Calculated properties

- PdAl2Se4 (space group No. 121): GGA-PBEsol (remark: without LO-TO splitting) highest optical phonon frequency at Γ 396 cm-1
- ZrMoSi2 (space group Pmm2): PET-OMAD-S (machine-learned potential) (remark: without LO-TO splitting) highest optical phonon frequency at Γ 414 cm-1
- strontium metavanadate (space group No. 12), (010)-plane biaxial strain: +0.8%: r²SCAN (remark: without LO-TO splitting) highest optical phonon frequency at Γ 935 cm-1
- LaFClI (space group No. 160), (0001)-plane biaxial strain: -0.75%: HSE06+D3 (remark: without LO-TO splitting) highest optical phonon frequency at Γ 313 cm-1
- La2RuP (space group Amm2): GGA-PBEsol (remark: without LO-TO splitting) highest optical phonon frequency at Γ 283 cm-1
- TaRuN2 (space group Pmma): MACE-MPA-0 (machine-learned potential) (remark: without LO-TO splitting) highest optical phonon frequency at Γ 430 cm-1
- SrPb3S4 (space group No. 166), uniaxial strain ∥ [1-100]: -1%: r²SCAN (remark: without LO-TO splitting) highest optical phonon frequency at Γ 252 cm-1
- NiAs-type MgTe (space group P63/mmc), +3% shear strain between [1-100] and [11-20]: r²SCAN (remark: without LO-TO splitting) highest optical phonon frequency at Γ 308 cm-1
- Zr3Ga5 (space group Pmmm): GGA-PBEsol (remark: without LO-TO splitting) highest optical phonon frequency at Γ 247 cm-1
- ordered Ba0.25Sr0.75HgIn (space group No. 6): GGA-PBEsol (remark: without LO-TO splitting) highest optical phonon frequency at Γ 140 cm-1
- Au2Al (space group No. 11): GGA-PBEsol (remark: without LO-TO splitting) highest optical phonon frequency at Γ 294 cm-1
- Pb2ZnO2Cl2 (space group No. 12): r2SCAN+rVV10 (remark: without LO-TO splitting) highest optical phonon frequency at Γ 577 cm-1
- ZnTlAlSeTe3 (space group No. 1): PET-OMAD-S (machine-learned potential) (remark: without LO-TO splitting) highest optical phonon frequency at Γ 328 cm-1
- LaCuS2 (space group No. 51): HSE (remark: without LO-TO splitting) highest optical phonon frequency at Γ 391 cm-1
- CaLaPt2Zn2 (space group No. 164): HSE (remark: without LO-TO splitting) highest optical phonon frequency at Γ 197 cm-1
- Zr3C2N (space group No. 139): GGA-PBEsol (remark: without LO-TO splitting) highest optical phonon frequency at Γ 588 cm-1
- ordered Mg0.2Cd0.8O (space group No. 87), under biaxial strain of +2% in the (100) plane, other dimensions fixed: GGA-PBEsol (remark: without LO-TO splitting) highest optical phonon frequency at Γ 405 cm-1
- LaLuCu2O4 (space group No. 164): GGA-PBEsol (remark: without LO-TO splitting) highest optical phonon frequency at Γ 721 cm-1
- KLiCu2Br4 (space group I222), -1% uniaxial strain along [010]: PBEsol+D3 (remark: without LO-TO splitting) highest optical phonon frequency at Γ 358 cm-1
- Hf2CN4 (space group No. 164): MACE-MPA-0 (machine-learned potential) (remark: without LO-TO splitting) highest optical phonon frequency at Γ 2123 cm-1
- Cl3F (space group No. 36), at 2 GPa: rVV10 (remark: without LO-TO splitting) highest optical phonon frequency at Γ 470 cm-1
- RhSn2 (space group No. 140), under biaxial strain of +2% in the (001) plane, other dimensions fixed: r²SCAN (remark: without LO-TO splitting) highest optical phonon frequency at Γ 215 cm-1
- stannite-type Cu2HgSnTe4, under biaxial strain of +2.25% in the (001) plane, other dimensions fixed: PET-MAD-S 1.6 (machine-learned potential) (remark: without LO-TO splitting) highest optical phonon frequency at Γ 171 cm-1
- Al3P2As (space group P63mc): GFN1-xTB (tight binding) (remark: without LO-TO splitting) highest optical phonon frequency at Γ 434 cm-1
- Zn3S2Se (space group Immm): r²SCAN (remark: without LO-TO splitting) highest optical phonon frequency at Γ 262 cm-1
- CdAl2 (space group No. 225): vdW-DF (remark: without LO-TO splitting) highest optical phonon frequency at Γ 183 cm-1
- zinc-blende gallium arsenide (space group No. 216), +6.75% [001]/[110] shear strain: r²SCAN (remark: without LO-TO splitting) highest optical phonon frequency at Γ 274 cm-1 [experimental value: unstrained GaAs (F-43m): highest zone-centre phonon 268.2 cm⁻¹ (far-infrared ellipsometry)]
- tin diselenide (space group No. 122), uniaxial strain ∥ [110]: -1.5%: HSE (remark: without LO-TO splitting) highest optical phonon frequency at Γ 247 cm-1
- Zn2ScSn (space group No. 123): LDA (remark: without LO-TO splitting) highest optical phonon frequency at Γ 267 cm-1
- Sc3GeSe2 (space group No. 71): PET-OMAD-S (machine-learned potential) (remark: without LO-TO splitting) highest optical phonon frequency at Γ 265 cm-1
- In2SeS (space group R3m): r²SCAN (remark: without LO-TO splitting) highest optical phonon frequency at Γ 217 cm-1
- MgScPtRh (space group F-43m): LDA (remark: without LO-TO splitting) highest optical phonon frequency at Γ 309 cm-1